With PBEsol, we obtain for TiTaZn2 (P4/mmm) an elastic constant C12 of 116.2 GPa, an elastic constant C13 of 114.0 GPa, an elastic constant C33 of 196.8 GPa, an elastic constant C44 of 121.8 GPa, a largest spin moment on one atom of 0.088 μB and a Poisson's ratio (Hill average) of 0.293. With PBEsol, we obtain for tetragonal ScCo2Ag (P4/mmm, No. 123) an elastic constant C12 of 111.7 GPa, an elastic constant C13 of 123.1 GPa, an elastic constant C33 of 191.2 GPa, an elastic constant C44 of 99.74 GPa, a largest spin moment on one atom of 1.038 μB and a Poisson's ratio (Hill average) of 0.299. With PBEsol, we obtain for VRuPt2 (P4/mmm) an elastic constant C12 of 228.6 GPa, an elastic constant C13 of 203.8 GPa, an elastic constant C33 of 469.1 GPa, an elastic constant C44 of 207.8 GPa, a largest spin moment on one atom of 0.364 μB and a Poisson's ratio (Hill average) of 0.259. With PBEsol, we obtain for tetragonal AuMn2Zn (I-4m2, No. 119) (remark: not the ground state) an elastic constant C12 of 123.3 GPa, an elastic constant C13 of 98.72 GPa, an elastic constant C33 of 156.1 GPa, an elastic constant C44 of 57.89 GPa, a largest spin moment on one atom of 3.485 μB and a Poisson's ratio (Hill average) of 0.330. Calculations on tetragonal RbFeSe2 (I-4m2, No. 119) with r2SCAN (remark: not the ground state; doubtful: it relaxed to a cell whose proportions differ from the given one's by over 8%) yield an elastic constant C12 of 18.40 GPa, an elastic constant C13 of 22.23 GPa, an elastic constant C33 of 51.49 GPa, an elastic constant C44 of 18.22 GPa, a largest spin moment on one atom of 3.779 μB and a Poisson's ratio (Hill average) of 0.286. Experiment gives RbFeSe2 (C2/c) an ordered moment of 2.66 μB (powder, for Fe, neutron diffraction). With PBEsol, we obtain for tetragonal CoCuAl2 (P4/mmm, No. 123) an elastic constant C12 of 49.14 GPa, an elastic constant C13 of 140.1 GPa, an elastic constant C33 of 207.0 GPa, an elastic constant C44 of 126.1 GPa, a largest spin moment on one atom of 0.204 μB and a Poisson's ratio (Hill average) of 0.308. With PBEsol, we obtain for cubic MoCr2Al (Fm-3m, No. 225) an elastic constant C12 of 143.1 GPa, an elastic constant C44 of 115.7 GPa, a largest spin moment on one atom of 1.630 μB, a Poisson's ratio (Hill average) of 0.282, a longitudinal speed of sound in a polycrystal of 6.848 km/s and a transverse speed of sound in a polycrystal of 3.774 km/s. With PBEsol, we obtain for tetragonal CrFePt2 (I-4m2, No. 119) an elastic constant C12 of 195.7 GPa, an elastic constant C13 of 155.2 GPa, an elastic constant C33 of 322.4 GPa, an elastic constant C44 of 140.9 GPa, a largest spin moment on one atom of 2.721 μB and a Poisson's ratio (Hill average) of 0.281. Calculations on RuCo2Ga (Fm-3m) with PBEsol yield an elastic constant C12 of 202.3 GPa, an elastic constant C44 of 126.9 GPa, a largest spin moment on one atom of 1.491 μB and a Poisson's ratio (Hill average) of 0.358. With PBEsol, we obtain for tetragonal FeNi2Cu (P4/mmm, No. 123) an elastic constant C12 of 88.10 GPa, an elastic constant C13 of 169.2 GPa, an elastic constant C33 of 275.9 GPa, an elastic constant C44 of 132.3 GPa, a largest spin moment on one atom of 2.497 μB and a Poisson's ratio (Hill average) of 0.309. With PBEsol, we obtain for PtCo2Al (I-4m2) an elastic constant C12 of 172.2 GPa, an elastic constant C13 of 190.6 GPa, an elastic constant C33 of 276.5 GPa, an elastic constant C44 of 102.4 GPa, a largest spin moment on one atom of 1.521 μB and a Poisson's ratio (Hill average) of 0.342. With PBEsol, we obtain for tetragonal TaMnIr2 (I-4m2, No. 119) (remark: not the ground state) an elastic constant C12 of 257.1 GPa, an elastic constant C13 of 179.5 GPa, an elastic constant C33 of 378.3 GPa, an elastic constant C44 of 148.0 GPa, a largest spin moment on one atom of 2.265 μB and a Poisson's ratio (Hill average) of 0.291. Calculations on MgCrO2 (P4/mmm) with PBEsol (remark: not the ground state) yield an elastic constant C12 of 60.34 GPa, an elastic constant C13 of 104.2 GPa, an elastic constant C33 of 240.3 GPa, an elastic constant C44 of 89.43 GPa, a largest spin moment on one atom of 3.108 μB and a Poisson's ratio (Hill average) of 0.259. With PBEsol, we obtain for TaMo2SiC4 (P3m1) (remark: doubtful: two programs disagree under PBEsol) an elastic constant C12 of 226.6 GPa. With r2SCAN, we obtain for cubic MnRuPtAl (F-43m, No. 216) an elastic constant C12 of 157.0 GPa, an elastic constant C44 of 132.8 GPa, a largest spin moment on one atom of 3.780 μB, a Poisson's ratio (Hill average) of 0.282, a longitudinal speed of sound in a polycrystal of 5.526 km/s and a transverse speed of sound in a polycrystal of 3.042 km/s. Calculations on Hf2MnRu (Fm-3m) with PBEsol yield an elastic constant C12 of 113.5 GPa, an elastic constant C44 of 67.46 GPa, a largest spin moment on one atom of 0.474 μB, a Poisson's ratio (Hill average) of 0.308, a longitudinal speed of sound in a polycrystal of 4.773 km/s and a transverse speed of sound in a polycrystal of 2.513 km/s.